Within r2SCAN+D3(BJ), C8H12N4 (P-1) (+2.4% [001] uniaxial strain) is found to have a volume per atom of 9.4 Å^3/atom. In experiments on unstrained C8H12N4 (P-1), the volume is 9.86 Å³/atom (183 K, diffraction).

Within DFT-r2SCAN, SrMnNiGe2 (F222) (atomic ordering with F222 symmetry) is found to have a volume per atom of 18.9 Å^3/atom.

PtTl2F6 (P-3m1) (+3% [1-100] uniaxial strain) was studied in DFT-PBEsol, where its volume per atom equals 16.2 Å^3/atom.

BeCu2GeS4 (I-4) was studied in DFT-r2SCAN, where its volume per atom equals 17.1 Å^3/atom.